Relaxed structures from a DFT study of Be on Pb's site in PbSe (Fm-3m)

They can include metastable forms and reference structures, such as a clean host or a free molecule. Learned potentials proposed many of the starting structures, and made any amorphous part.

A periodic cell (BePb26Se27), relaxed in r2SCAN+rVV10:
54
Lattice="9.2109 0 -9.2109 0 9.2109 -9.2109 9.2109 9.2109 0" pbc="T T T"
Pb 12.34 12.353 -18.365
Be 9.933 9.944 -17.698
Se 9.238 9.273 -15.748
Pb 6.21 9.239 -15.364
Se 12.243 12.295 -15.386
Se 15.312 15.344 -15.406
Pb 12.383 9.234 -15.251
Pb 15.405 12.299 -15.294
Pb 9.27 12.357 -15.292
Pb 12.348 15.389 -15.286
Se 9.155 6.1 -12.37
Se 6.057 9.195 -12.364
Pb 9.235 9.192 -12.256
Se 12.215 9.208 -12.293
Se 9.163 12.249 -12.325
Se 15.301 12.256 -12.329
Se 12.225 15.344 -12.317
Pb 6.202 6.14 -12.225
Pb 12.323 6.176 -12.219
Pb 3.062 9.24 -12.213
Pb 15.472 9.223 -12.167
Pb 6.196 12.281 -12.23
Pb 12.342 12.297 -12.229
Pb 9.271 15.38 -12.198
Se 6.048 6.098 -9.265
Se 12.19 6.168 -9.251
Se 9.072 9.052 -9.347
Se 6.096 12.248 -9.256
Se 9.148 15.241 -9.27
Se 9.192 2.633 -9.226
Pb 9.236 6.137 -9.186
Pb 6.165 9.192 -9.191
Pb 12.364 9.238 -9.153
Se 15.244 9.19 -9.234
Se 2.672 9.27 -9.179
Pb 9.26 12.345 -9.165
Se 12.251 12.319 -9.25
Pb 6.228 15.38 -9.154
Pb 6.192 3.015 -9.149
Pb 3.056 6.168 -9.137
Se 6.105 3.063 -6.189
Se 3.032 6.136 -6.176
Pb 0.075 6.167 -6.159
Se 9.169 6.168 -6.231
Se 6.126 9.209 -6.202
Se 12.266 9.223 -6.153
Se 9.169 12.317 -6.169
Pb 3.132 3.09 -6.082
Pb 6.207 6.174 -6.101
Pb 9.273 9.235 -6.058
Se 9.183 9.19 -3.177
Se 3.022 3.066 -3.104
Se 6.081 6.131 -3.126
Pb 0.066 3.015 -3.023

A periodic cell (BePb26Se27, charge +2), relaxed in r2SCAN+rVV10 with forces of up to 0.12 eV/Å left:
54
Lattice="9.2109 0 -9.2109 0 9.2109 -9.2109 9.2109 9.2109 0" pbc="T T T"
Se 9.049 9.167 -15.567
Se 12.244 12.258 -15.369
Se 15.316 15.348 -15.365
Pb 15.317 12.335 -15.317
Pb 9.202 3.125 -12.319
Pb 12.256 6.144 -12.286
Se 9.168 6.199 -12.317
Pb 9.105 9.2 -12.268
Se 12.235 9.225 -12.271
Se 9.173 12.275 -12.337
Pb 12.249 12.3 -12.291
Se 15.317 12.27 -12.289
Pb 15.307 15.293 -12.261
Se 12.237 15.373 -12.296
Se 6.097 9.216 -12.211
Pb 9.201 15.351 -12.2
Se 9.317 2.929 -9.31
Pb 12.068 9.197 -9.267
Pb 6.207 3.09 -9.181
Pb 12.293 3.14 -9.232
Se 6.144 6.004 -9.212
Pb 9.244 6.026 -9.234
Se 12.282 6.19 -9.224
Se 9.098 9.047 -9.236
Pb 6.018 9.237 -9.235
Se 2.585 9.287 -9.232
Se 6.165 12.302 -9.216
Pb 9.262 12.276 -9.241
Se 12.319 12.277 -9.227
Se 9.252 15.08 -9.239
Pb 6.29 15.275 -9.16
Pb 12.212 15.322 -9.229
Se 17.13 9.068 -8.467
Pb 9.206 3.131 -6.168
Se 9.168 6.144 -6.17
Se 3.029 6.166 -6.168
Pb 2.993 9.221 -6.243
Pb 9.188 9.201 -6.169
Se 9.173 12.203 -6.173
Pb 9.208 15.251 -6.177
Pb 3.046 3.104 -6.149
Se 6.105 3.054 -6.148
Pb 6.116 6.089 -6.107
Pb 12.24 6.121 -6.147
Se 6.074 9.2 -6.107
Se 12.196 9.215 -6.147
Pb 5.964 0.027 -5.967
Pb 6.043 9.227 -3.204
Se 3.042 3.073 -3.097
Pb 6.102 3.145 -3.076
Se 6.11 6.16 -3.071
Pb 12.147 9.225 -3.062
Se 9.174 9.303 -2.677
Be 0.398 0.695 -0.521

A periodic cell (BePb63Se64), relaxed in r2SCAN+rVV10:
128
Lattice="-12.2813 0 12.2813 0 12.2813 12.2813 -12.2813 12.2813 0" pbc="T T T"
Pb -3.018 2.98 0.06
Pb -9.252 9.208 0.058
Se -12.194 12.327 2.733
Pb -12.222 9.208 3.028
Pb -15.297 12.286 3.034
Pb -6.095 3.062 3.118
Se -3.035 3.059 3.112
Pb -9.167 6.132 3.113
Se -6.101 6.131 3.11
Pb -3.029 6.136 3.108
Se -9.172 9.196 3.108
Pb -9.113 12.265 3.168
Pb -12.243 15.399 3.164
Se -12.242 9.204 6.148
Pb -9.163 3.062 6.185
Se -6.099 3.06 6.181
Pb -12.239 6.137 6.187
Se -9.169 6.131 6.18
Pb -6.09 6.136 6.19
Se -3.028 6.128 6.177
Pb -15.301 9.204 6.175
Pb -9.174 9.203 6.189
Se -6.103 9.203 6.177
Pb -3.025 9.199 6.187
Pb -18.368 12.272 6.193
Se -15.312 12.271 6.153
Pb -12.224 12.277 6.241
Se -9.179 12.274 6.19
Pb -6.078 12.272 6.201
Pb -15.311 15.339 6.192
Se -12.239 15.336 6.196
Pb -9.155 15.349 6.195
Pb -12.238 18.434 6.199
Se -9.169 3.059 9.246
Se -15.32 9.194 9.241
Pb -12.247 9.173 9.221
Se -9.179 9.199 9.248
Se -3.037 9.193 9.243
Se -18.408 12.271 9.25
Pb -15.33 12.258 9.231
Se -12.263 12.255 9.151
Se -6.11 12.269 9.235
Se -12.243 18.404 9.239
Pb -12.22 2.98 9.262
Pb -15.304 6.119 9.258
Se -12.243 6.104 9.253
Pb -9.172 6.136 9.252
Se -6.104 6.128 9.252
Pb -18.386 9.203 9.261
Pb -6.093 9.199 9.255
Pb -21.526 12.286 9.264
Pb -9.156 12.273 9.266
Pb -2.991 12.263 9.289
Pb -18.37 15.339 9.25
Se -15.31 15.33 9.251
Se -9.169 15.341 9.258
Pb -6.091 15.342 9.261
Pb -12.232 15.351 9.27
Pb -15.31 18.413 9.251
Pb -9.165 18.416 9.261
Pb -12.242 21.512 9.286
Pb -18.374 6.138 12.322
Se -15.309 6.105 12.319
Se -9.185 6.146 12.32
Pb -12.229 6.186 12.333
Se -12.257 9.104 12.305
Se -18.414 9.203 12.319
Pb -15.34 9.173 12.314
Pb -9.156 9.212 12.327
Se -6.111 9.19 12.319
Pb -18.321 12.277 12.337
Se -15.412 12.255 12.299
Pb -12.221 12.293 12.341
Se -9.246 12.269 12.318
Pb -6.035 12.266 12.324
Se -3.1 12.255 12.307
Se -18.366 15.335 12.322
Se -12.238 15.275 12.323
Pb -9.17 15.345 12.326
Se -6.088 15.341 12.325
Pb -21.398 15.399 12.318
Pb -15.292 15.351 12.329
Pb -18.363 18.434 12.323
Se -15.324 18.405 12.319
Se -9.178 18.425 12.322
Pb -12.241 18.473 12.32
Se -12.259 21.408 12.302
Pb -15.275 21.513 12.319
Se -12.188 2.697 12.374
Se -21.829 12.326 12.368
Be -23.775 13.025 13.069
Se -12.245 12.269 15.316
Se -12.242 6.146 15.377
Pb -18.373 9.203 15.388
Se -15.313 9.199 15.381
Pb -12.235 9.212 15.406
Se -9.172 9.209 15.389
Se -18.372 12.273 15.381
Pb -15.295 12.274 15.406
Pb -9.157 12.272 15.405
Se -6.09 12.274 15.389
Se -21.448 15.346 15.395
Pb -18.367 15.348 15.406
Se -15.304 15.341 15.392
Pb -12.235 15.344 15.391
Se -9.171 15.341 15.391
Pb -21.442 18.423 15.401
Se -18.38 18.414 15.392
Pb -15.3 18.416 15.396
Se -12.239 18.425 15.384
Pb -18.374 21.49 15.394
Se -15.31 21.486 15.378
Se -12.243 9.19 18.451
Se -15.326 12.269 18.451
Pb -12.237 12.265 18.526
Se -9.172 12.274 18.472
Se -18.378 15.343 18.464
Pb -15.3 15.342 18.47
Se -12.237 15.341 18.473
Se -21.451 18.414 18.463
Pb -18.37 18.418 18.472
Se -15.309 18.409 18.459
Pb -21.449 21.49 18.468
Se -18.384 21.486 18.458
Se -12.254 12.254 21.461
Se -15.306 15.33 21.537
Se -18.384 18.409 21.534
Se -21.464 21.486 21.533

A periodic cell (BePb26Se27), relaxed in r2SCAN+rVV10 with forces of up to 0.15 eV/Å left:
54
Lattice="9.2109 0 -9.2109 0 9.2109 -9.2109 9.2109 9.2109 0" pbc="T T T"
Pb 12.261 12.261 -18.354
Pb 15.49 15.475 -18.369
Se 9.253 9.205 -15.624
Pb 6.214 9.215 -15.357
Pb 9.291 12.258 -15.384
Se 12.245 12.278 -15.395
Se 15.321 15.347 -15.433
Pb 12.388 9.22 -15.25
Pb 12.352 15.364 -15.293
Se 9.152 6.125 -12.369
Se 6.06 9.198 -12.364
Pb 9.255 9.219 -12.366
Se 9.156 12.262 -12.381
Se 12.228 9.201 -12.301
Se 15.29 12.255 -12.347
Se 12.207 15.348 -12.315
Pb 6.197 6.148 -12.236
Pb 12.332 6.146 -12.214
Pb 3.073 9.219 -12.218
Pb 6.199 12.282 -12.23
Pb 12.334 12.289 -12.219
Pb 9.273 15.48 -12.151
Se 9.042 9.24 -9.383
Se 9.158 2.16 -9.274
Se 6.055 6.127 -9.276
Se 12.177 6.142 -9.25
Se 6.044 12.262 -9.271
Se 9.156 16.255 -9.273
Pb 6.287 2.958 -9.163
Pb 9.24 6.264 -9.192
Se 2.802 9.206 -9.172
Pb 6.066 9.222 -9.177
Se 15.141 9.203 -9.243
Pb 9.244 12.225 -9.185
Se 12.182 12.262 -9.246
Pb 3.063 6.178 -9.143
Pb 12.306 9.212 -9.148
Be 0.546 9.206 -8.669
Se 9.177 6.142 -6.25
Se 6.11 3.054 -6.219
Se 3.034 6.133 -6.183
Pb 0.076 6.178 -6.159
Se 6.124 9.203 -6.199
Se 9.178 12.265 -6.248
Pb 3.139 3.075 -6.077
Pb 6.216 6.146 -6.1
Pb 9.284 9.216 -6.122
Se 12.276 9.206 -6.15
Pb 6.214 12.291 -6.1
Se 9.183 9.204 -3.289
Se 2.997 3.056 -3.107
Se 6.082 6.141 -3.132
Pb 6.239 9.222 -2.985
Pb 0.06 2.957 -2.937

A periodic cell (BePb63Se64), relaxed in r2SCAN+rVV10:
128
Lattice="-12.2813 0 12.2813 0 12.2813 12.2813 -12.2813 12.2813 0" pbc="T T T"
Pb -6.091 6.142 0.048
Pb -2.946 2.969 0.055
Pb -9.226 9.265 0.062
Se -12.173 12.291 2.876
Pb -6.091 3.077 3.117
Se -3.03 3.072 3.101
Se -6.103 6.15 3.112
Pb -9.163 6.15 3.123
Se -9.177 9.218 3.11
Pb -6.091 9.215 3.121
Pb -12.224 9.266 3.06
Pb -15.288 12.291 3.056
Pb -9.114 12.289 3.174
Se -12.247 9.229 6.141
Se -15.321 12.292 6.144
Se -12.247 15.356 6.142
Pb -9.171 3.077 6.194
Se -6.108 3.08 6.181
Pb -12.239 6.142 6.194
Pb -6.095 6.149 6.193
Se -9.177 6.15 6.184
Se -3.033 6.151 6.178
Pb -15.307 9.227 6.183
Pb -9.167 9.215 6.194
Se -6.106 9.221 6.183
Pb -18.374 12.291 6.196
Pb -12.234 12.291 6.224
Se -9.194 12.291 6.196
Pb -6.084 12.291 6.205
Pb -15.308 15.356 6.183
Se -12.251 6.138 9.246
Se -15.324 9.22 9.246
Pb -12.244 9.194 9.211
Pb -15.329 12.292 9.242
Se -12.268 12.291 9.166
Se -6.123 12.292 9.237
Se -15.324 15.364 9.246
Pb -12.244 15.388 9.21
Se -12.251 18.447 9.246
Pb -12.234 2.97 9.339
Se -9.188 3.073 9.256
Pb -15.309 6.139 9.261
Pb -9.177 6.144 9.262
Se -6.111 6.151 9.255
Pb -18.387 9.226 9.262
Se -9.185 9.218 9.253
Pb -6.094 9.222 9.266
Se -3.036 9.229 9.253
Pb -21.515 12.291 9.28
Se -18.427 12.292 9.25
Pb -9.166 12.291 9.272
Pb -3.013 12.291 9.276
Pb -18.387 15.356 9.262
Se -9.185 15.365 9.253
Pb -6.094 15.361 9.266
Pb -15.309 18.444 9.261
Pb -9.176 18.439 9.262
Se -12.23 2.258 12.338
Se -15.324 6.137 12.32
Pb -12.239 6.241 12.328
Se -9.201 6.153 12.325
Se -18.427 9.229 12.323
Pb -15.356 9.192 12.326
Se -12.263 9.157 12.306
Pb -9.126 9.212 12.33
Se -6.085 9.219 12.322
Pb -18.346 12.291 12.336
Se -15.405 12.291 12.304
Pb -12.237 12.292 12.334
Se -9.298 12.292 12.312
Pb -6.091 12.291 12.331
Se -3.198 12.291 12.303
Pb -21.507 15.315 12.343
Se -18.426 15.356 12.322
Pb -15.356 15.388 12.326
Se -12.261 15.43 12.307
Pb -9.128 15.368 12.33
Se -6.085 15.366 12.321
Pb -12.239 18.34 12.328
Pb -18.372 18.44 12.329
Se -15.323 18.446 12.32
Se -9.2 18.431 12.325
Pb -15.227 21.611 12.335
Se -12.229 22.324 12.338
Se -21.692 12.292 12.395
Be -23.928 12.291 12.922
Se -12.257 12.292 15.272
Pb -24.505 15.314 15.341
Pb -15.304 6.143 15.393
Se -12.243 6.152 15.368
Se -15.315 9.217 15.385
Pb -12.237 9.212 15.441
Se -9.179 9.224 15.389
Se -18.373 12.291 15.378
Pb -15.298 12.29 15.403
Pb -9.165 12.29 15.404
Se -6.103 12.291 15.389
Se -21.458 15.363 15.391
Pb -18.373 15.366 15.402
Se -15.315 15.365 15.385
Pb -12.237 15.367 15.438
Se -9.179 15.357 15.389
Pb -21.444 18.429 15.404
Se -18.384 18.432 15.393
Pb -15.305 18.439 15.393
Se -12.243 18.432 15.369
Pb -18.372 21.504 15.399
Se -15.311 21.51 15.382
Pb -15.303 9.222 18.475
Se -12.248 9.219 18.482
Se -15.335 12.292 18.45
Pb -12.24 12.291 18.478
Se -9.183 12.291 18.465
Pb -21.448 15.367 18.475
Se -18.387 15.362 18.464
Pb -15.303 15.361 18.475
Se -12.248 15.367 18.483
Pb -24.52 18.44 18.476
Se -21.458 18.432 18.465
Pb -18.376 18.433 18.474
Se -15.314 18.432 18.46
Pb -21.452 21.504 18.476
Se -18.389 21.503 18.462
Se -12.268 12.291 21.371
Se -15.317 15.355 21.534
Se -18.392 18.432 21.536
Se -21.47 21.51 21.537
Pb -24.515 21.611 21.62

A periodic cell (BePb26Se27), relaxed in HSE06:
54
Lattice="9.2109 0 -9.2109 0 9.2109 -9.2109 9.2109 9.2109 0" pbc="T T T"
Pb 12.339 12.345 -18.361
Be 9.95 9.957 -17.681
Se 9.245 9.28 -15.742
Pb 6.211 9.243 -15.36
Se 12.241 12.296 -15.389
Se 15.312 15.345 -15.414
Pb 12.374 9.234 -15.26
Pb 9.274 12.346 -15.294
Pb 15.414 12.3 -15.295
Pb 12.349 15.388 -15.285
Se 9.153 6.104 -12.37
Se 6.052 9.198 -12.366
Se 12.211 9.207 -12.305
Se 15.301 12.248 -12.329
Se 9.155 12.25 -12.327
Se 12.216 15.345 -12.318
Pb 6.202 6.139 -12.224
Pb 12.328 6.173 -12.213
Pb 3.067 9.243 -12.215
Pb 9.233 9.192 -12.225
Pb 15.465 9.219 -12.174
Pb 6.2 12.285 -12.226
Pb 12.341 12.3 -12.221
Pb 9.271 15.372 -12.197
Se 6.049 6.103 -9.266
Se 12.187 6.16 -9.253
Se 9.082 9.066 -9.338
Se 6.093 12.249 -9.264
Se 9.146 15.202 -9.273
Se 9.199 2.63 -9.222
Pb 9.244 6.176 -9.179
Pb 6.197 9.192 -9.192
Pb 12.362 9.232 -9.159
Se 15.211 9.192 -9.237
Se 2.677 9.28 -9.174
Se 12.243 12.321 -9.248
Pb 9.263 12.35 -9.162
Pb 6.228 15.372 -9.154
Pb 6.19 3.016 -9.141
Pb 3.06 6.165 -9.133
Se 6.101 3.06 -6.19
Se 3.026 6.131 -6.182
Pb 0.08 6.164 -6.155
Se 9.165 6.16 -6.232
Se 6.114 9.206 -6.206
Se 12.263 9.224 -6.156
Se 9.171 12.321 -6.177
Pb 3.134 3.089 -6.081
Pb 6.211 6.173 -6.097
Pb 9.265 9.232 -6.06
Se 9.183 9.193 -3.208
Se 3.019 3.061 -3.108
Se 6.083 6.138 -3.125
Pb 0.073 3.015 -3.025

A periodic cell (BePb26Se27, charge +2), relaxed in HSE06:
54
Lattice="9.2109 0 -9.2109 0 9.2109 -9.2109 9.2109 9.2109 0" pbc="T T T"
Se 9.038 9.166 -15.588
Se 12.24 12.257 -15.368
Se 15.313 15.349 -15.369
Pb 15.316 12.343 -15.315
Pb 5.977 9.237 -15.151
Pb 9.207 3.124 -12.311
Pb 12.261 6.139 -12.281
Se 9.166 6.201 -12.319
Se 12.236 9.223 -12.264
Se 9.175 12.273 -12.342
Pb 12.248 12.306 -12.289
Se 15.318 12.268 -12.288
Pb 15.31 15.279 -12.255
Se 12.236 15.378 -12.297
Se 6.093 9.215 -12.194
Pb 9.101 9.198 -12.246
Pb 9.208 15.341 -12.199
Se 9.315 2.922 -9.316
Pb 12.033 9.19 -9.269
Pb 6.205 3.131 -9.177
Pb 12.279 3.143 -9.236
Se 6.15 6.012 -9.216
Pb 9.248 6.029 -9.238
Se 12.276 6.191 -9.226
Se 9.097 9.042 -9.239
Se 2.591 9.295 -9.241
Pb 6.048 9.255 -9.24
Se 6.165 12.287 -9.216
Pb 9.261 12.284 -9.247
Se 12.317 12.27 -9.228
Se 9.25 15.072 -9.24
Pb 12.214 15.31 -9.227
Pb 6.307 15.243 -9.143
Se 17.144 9.07 -8.47
Pb 9.203 3.131 -6.164
Se 9.163 6.138 -6.181
Se 3.026 6.169 -6.168
Pb 2.989 9.225 -6.246
Pb 9.191 9.204 -6.182
Se 9.169 12.2 -6.178
Pb 9.206 15.252 -6.173
Se 6.098 3.044 -6.147
Pb 3.043 3.11 -6.15
Pb 6.118 6.082 -6.103
Pb 12.242 6.116 -6.146
Se 6.07 9.2 -6.117
Se 12.194 9.213 -6.137
Pb 6.04 9.232 -3.239
Se 3.045 3.072 -3.099
Pb 6.104 3.157 -3.07
Se 6.114 6.162 -3.066
Pb 12.134 9.233 -3.053
Se 9.187 9.313 -2.678
Be 0.405 0.697 -0.525

A periodic cell (BePb26Se27), relaxed in DD-RSH-CAM:
54
Lattice="9.2109 0 -9.2109 0 9.2109 -9.2109 9.2109 9.2109 0" pbc="T T T"
Pb 12.337 12.346 -18.364
Be 9.946 9.95 -17.684
Se 9.247 9.279 -15.741
Pb 6.211 9.241 -15.362
Se 12.243 12.297 -15.387
Se 15.315 15.346 -15.411
Pb 12.374 9.233 -15.26
Pb 9.27 12.347 -15.296
Pb 15.412 12.299 -15.299
Pb 12.347 15.388 -15.288
Se 9.156 6.104 -12.367
Se 6.054 9.199 -12.364
Se 12.214 9.208 -12.302
Se 15.304 12.248 -12.327
Se 9.158 12.251 -12.325
Se 12.219 15.346 -12.315
Pb 6.198 6.138 -12.228
Pb 12.326 6.171 -12.216
Pb 3.065 9.241 -12.215
Pb 9.231 9.193 -12.231
Pb 6.196 12.286 -12.23
Pb 12.337 12.299 -12.223
Pb 9.267 15.373 -12.198
Se 6.052 6.103 -9.263
Se 9.084 9.067 -9.336
Se 6.095 12.25 -9.262
Se 9.149 15.208 -9.271
Se 9.2 2.627 -9.221
Pb 9.241 6.166 -9.181
Se 12.189 6.161 -9.249
Pb 6.191 9.193 -9.194
Pb 12.357 9.234 -9.16
Se 15.219 9.193 -9.233
Se 2.678 9.279 -9.172
Pb 9.261 12.344 -9.163
Se 12.244 12.322 -9.245
Pb 6.226 15.373 -9.158
Pb 6.189 3.017 -9.145
Pb 3.056 6.167 -9.137
Se 6.104 3.061 -6.187
Se 3.029 6.132 -6.179
Pb 0.076 6.167 -6.159
Se 9.169 6.162 -6.229
Se 6.116 9.207 -6.202
Se 12.264 9.225 -6.155
Se 9.174 12.322 -6.176
Pb 3.131 3.089 -6.084
Pb 6.208 6.171 -6.099
Pb 9.264 9.233 -6.066
Se 9.187 9.194 -3.2
Se 3.021 3.062 -3.104
Se 6.086 6.138 -3.122
Pb 0.069 3.016 -3.026
Pb 6.253 9.218 -2.964

A periodic cell (BePb26Se27, charge +2), relaxed in DD-RSH-CAM:
54
Lattice="9.2109 0 -9.2109 0 9.2109 -9.2109 9.2109 9.2109 0" pbc="T T T"
Se 9.037 9.166 -15.592
Se 12.241 12.256 -15.367
Se 15.313 15.35 -15.368
Pb 15.317 12.339 -15.319
Pb 5.976 9.236 -15.159
Pb 9.204 3.126 -12.312
Pb 12.26 6.138 -12.281
Se 9.167 6.203 -12.319
Pb 9.104 9.201 -12.261
Se 12.237 9.223 -12.261
Se 9.175 12.272 -12.34
Pb 12.249 12.307 -12.289
Se 15.318 12.269 -12.287
Pb 15.309 15.283 -12.255
Se 12.236 15.379 -12.297
Se 6.093 9.215 -12.193
Pb 9.206 15.344 -12.2
Se 9.315 2.917 -9.314
Pb 12.042 9.193 -9.265
Pb 6.206 3.109 -9.178
Pb 12.286 3.142 -9.234
Se 6.149 6.006 -9.215
Pb 9.244 6.029 -9.238
Se 12.278 6.19 -9.226
Se 9.102 9.046 -9.243
Pb 6.045 9.249 -9.233
Se 2.59 9.294 -9.241
Se 6.165 12.294 -9.216
Pb 9.258 12.279 -9.246
Se 12.317 12.272 -9.228
Se 9.251 15.078 -9.24
Pb 12.216 15.316 -9.227
Pb 6.304 15.264 -9.148
Se 17.137 9.069 -8.475
Pb 3.043 3.109 -6.151
Pb 9.201 3.127 -6.167
Se 9.164 6.141 -6.179
Se 3.026 6.172 -6.167
Pb 2.986 9.224 -6.238
Pb 9.185 9.202 -6.182
Se 9.17 12.197 -6.177
Pb 9.204 15.252 -6.177
Se 6.1 3.045 -6.147
Pb 6.117 6.085 -6.107
Pb 12.243 6.117 -6.146
Se 6.07 9.201 -6.113
Se 12.193 9.214 -6.138
Pb 6.042 9.232 -3.223
Se 3.043 3.07 -3.098
Pb 6.104 3.153 -3.069
Se 6.114 6.162 -3.066
Pb 12.141 9.232 -3.055
Se 9.185 9.31 -2.676
Be 0.403 0.693 -0.524
